Simulation summary

Calculations on ruthenium(VIII) oxide (C2/c) (uniaxial ε_[100] = +1.5%, ε⊥ = 0) with r²SCAN+D3(BJ) yield a mean distance to the nearest neighbour of 1.689 Å, a shortest distance from Ru to its first shell of neighbours of 1.688 Å and a longest distance from Ru to its first shell of neighbours of 1.689 Å.
With MS2, we obtain for PbCdTeSe (P4/mmm) (remark: doubtful: it includes the strain energy of another functional's geometry) a formation energy of -0.32 eV/atom.
Calculations on B1 aluminum nitride (-2% [110] uniaxial strain) with r2SCAN meta-GGA yield a volume of 8.1 Å³/atom. Experimentally, unstrained AlN (P63mc) has a volume of 10.43 Å³/atom (diffraction).
Calculations on Pb4CdSe5 (Immm) with r2SCAN meta-GGA yield a volume of 28.2 Å³/atom.
With DFT (PBEsol), we obtain for Ba3Y4O9 (R3) ((0001) in-plane biaxial strain of +2.4%) a strain normal to the (0001) plane of -1.280 %.
With DFT (PBEsol), we obtain for Ti4NbCo5 (P4/mmm) ((100) in-plane biaxial strain of -2.4%) a mean in-plane stress, positive in tension of -2.599 GPa and a spin polarisation near the Fermi level of 4.86 %.
With HSE06 hybrid DFT, we obtain for Ca5S4Se (C2/m) (+0.75% shear strain between [001] and [010]) a computed band gap of 3.26 eV.
Calculations on CoPt2 (I4/mmm) with DFT (PBEsol) yield a density of states within about 0.2 eV of the Fermi level of 0.960 states/eV per atom, a mean Fermi velocity of 4.220 10⁵ m/s, a spin polarisation near the Fermi level of -46.92 % and a largest spin moment on one atom of 1.948 μB.